MACE-MPA-0 (machine-learned potential) predicts that the calcium lead oxide Ca3PbO (space group Pm-3m, #221) (cell parameters taken from Ba3PbO) has a Hill shear modulus of 12.17 GPa, a polycrystalline Young's modulus (Hill) of 18.34 GPa, a C11 of 12.78 GPa, a C12 of -0.25 GPa, a C44 of 18.46 GPa and a VRH Poisson's ratio of -0.246.

MACE-MPA-0 (machine-learned potential) gives the beryllium cadmium oxide Be5CdO6 (space group Cm, #8) a Hill shear modulus of 46.19 GPa and a polycrystalline Young's modulus (Hill) of 122.4 GPa.

rigid-ion Morse (force field) predicts that Zn2TiGeO6 (space group R3, #146) has a Hill shear modulus of 113.7 GPa, a polycrystalline Young's modulus (Hill) of 290.7 GPa, a C11 of 385.8 GPa, a C12 of 143.5 GPa, a C13 of 131.4 GPa and a C33 of 385.3 GPa.

PBEsol predicts that the tin germanide SnGe (space group F-43m, #216) (4 GPa) has a Hill shear modulus of 33.48 GPa, a polycrystalline Young's modulus (Hill) of 86.95 GPa, a C11 of 102.7 GPa, a C12 of 56.57 GPa and a C44 of 42.98 GPa.

vdW-DF2 predicts that 2H delafossite CuInO2 (remark: doubtful) has a Hill shear modulus of 33.40 GPa, a polycrystalline Young's modulus (Hill) of 90.14 GPa, a C11 of 144.4 GPa, a C12 of 57.76 GPa, a C13 of 69.73 GPa and a C33 of 245.5 GPa.

MACE-MPA-0 (machine-learned potential) gives TiCSi2O8 (space group C2, #5) a Hill shear modulus of 33.02 GPa and a polycrystalline Young's modulus (Hill) of 70.11 GPa.

RPBE gives GeZrO3 (space group Pm-3m, #221) a Hill shear modulus of 70.44 GPa, a polycrystalline Young's modulus (Hill) of 183.8 GPa, a C11 of 297.0 GPa, a C12 of 86.77 GPa and a C44 of 53.61 GPa.

Tersoff (force field) predicts that Ge5Si7 (space group Cm, #8) has a Hill shear modulus of 55.37 GPa, a polycrystalline Young's modulus (Hill) of 137.3 GPa, a VRH Poisson's ratio of 0.240, an estimated Vickers hardness (empirical correlation) of 8.361 GPa, a longitudinal sound velocity vl (polycrystalline) of 6.635 km/s and a vt (polycrystal) of 3.880 km/s.

PET-OMat-S (machine-learned potential) gives Mg6N2PSb (space group P4/mmm, #123) a Hill shear modulus of 58.08 GPa, a polycrystalline Young's modulus (Hill) of 141.3 GPa, a C11 of 146.1 GPa, a C12 of 54.79 GPa, a C13 of 49.66 GPa and a C33 of 148.0 GPa.

SevenNet-0+D3(BJ) (machine-learned potential) gives NaBiHf2O6 (space group P4/mmm) a Hill shear modulus of 71.32 GPa, a polycrystalline Young's modulus (Hill) of 187.5 GPa, a C11 of 308.2 GPa, a C12 of 75.26 GPa, a C13 of 104.8 GPa and a C33 of 335.5 GPa.

PET-OMat-S (machine-learned potential) predicts that MgY4ScIr2 (space group R-3m) has a Hill shear modulus of 23.05 GPa, a polycrystalline Young's modulus (Hill) of 62.84 GPa, a C11 of 109.8 GPa, a C12 of 64.23 GPa, a C13 of 59.21 GPa and a C33 of 103.8 GPa.

PBE gives B2NP (space group R3m, #160) a Hill shear modulus of 180.8 GPa, a polycrystalline Young's modulus (Hill) of 419.9 GPa, a C11 of 414.8 GPa, a C12 of 90.42 GPa and a C13 of 68.05 GPa.

PET-OMat-S (machine-learned potential) predicts that BaMnPBi (space group I4/mmm, #139) has a Hill shear modulus of 17.85 GPa, a polycrystalline Young's modulus (Hill) of 43.20 GPa, a VRH Poisson's ratio of 0.210, a longitudinal sound velocity vl (polycrystalline) of 2.732 km/s, a vt (polycrystal) of 1.655 km/s and an elastic Debye temperature θD of 180.3 K.

LDA predicts that LuSiGeNbO8 (space group I-4m2) has a Hill shear modulus of 96.43 GPa, a polycrystalline Young's modulus (Hill) of 253.0 GPa, a C11 of 406.1 GPa, a C12 of 81.80 GPa, a C13 of 149.4 GPa and a C33 of 463.3 GPa.

MACE-MPA-0+D3(BJ) (machine-learned potential) gives monoclinic HfO2 (space group P21/c) a Hill shear modulus of 89.64 GPa, a polycrystalline Young's modulus (Hill) of 233.2 GPa, an energy relative to the fluorite phase of -55.07 meV per atom, a VRH Poisson's ratio of 0.301, a longitudinal sound velocity vl (polycrystalline) of 5.588 km/s and a vt (polycrystal) of 2.983 km/s. In the lab, it shows a shear modulus of 109.2 GPa (powder, sonic resonance at room temperature) and a Young's modulus of 240 GPa (monoclinic, 298 K). In the lab, HfO2 (phase not stated) shows a Poisson's ratio of 0.25 (bulk value).

PET-OMat-S (machine-learned potential) predicts that the iridium manganese nitride Ir3MnN (space group Pm-3m, #221) (remark: not the ground state) has a Hill shear modulus of 75.09 GPa, a polycrystalline Young's modulus (Hill) of 202.6 GPa, a C11 of 343.1 GPa, a C12 of 164.3 GPa, a C44 of 66.82 GPa and a VRH Poisson's ratio of 0.349.